HSE06 gives Sn2LiNaN2 [Pmn2_1] a calculated Eg (direct) of 2.32 eV.
HSE06 gives hexagonal GaTe [P63/mmc] a calculated Eg (direct) of 1.56 eV and a calculated band-gap energy (incl. SOC) of 1.23 eV. In experiments on GaTe (P63/mmc), the smallest direct gap is 1.45 eV (film, optical transmission).
HSE06 gives MgHfO3 [Pnma] a calculated Eg (direct) of 6.09 eV and a calculated band-gap energy (incl. SOC) of 6.08 eV.
HSEsol gives Ba5Bi6TeCl30 [C2] a calculated Eg (direct) of 1.98 eV, a calculated band-gap energy (incl. SOC) of 1.50 eV, a density of 3.83 g/cm³ and a formation energy with respect to competing phases of 90 meV atom⁻¹.
HSE06 gives Bi2O3 [P21212] a calculated Eg (direct) of 3.27 eV. Experimentally, Bi2O3 (β, tetragonal, P-421c) has a band gap of 2.58 eV.
HSE06 gives Mg16TeSe12S3 [P6_3/mmc] a calculated Eg (direct) of 3.25 eV.
HSE06 gives BiSr4LiTe3 [P4/nmm] a calculated Eg (direct) of 0.82 eV and a calculated band-gap energy (incl. SOC) of 0.18 eV.
HSE06 gives Cd6GeTe8 [Imm2] a calculated Eg (direct) of 0.22 eV.